Simulation summary

Compound, Symmetry, System, Theory, Computed smallest valence-to-conduction band gap at the same k-point [eV], measured
Sc₂GaIn₃N₆, Cm, ε_biax = -3% in the (100) plane, RPBE, 1.565, -
Pb2HgI6, P3m1, -, LDA, 1.686, -
w-BN, P63mc, +1.2% biaxial strain in the (0001) plane, GW (G₀W₀@PBE), 9.989, "BN (hexagonal (layered), P63/mmc): smallest direct gap 6.42 eV (film, 300 K, photocurrent excitation spectroscopy)"
SrIn₂SbP, P6₃mc, -, PBE, 0.357, -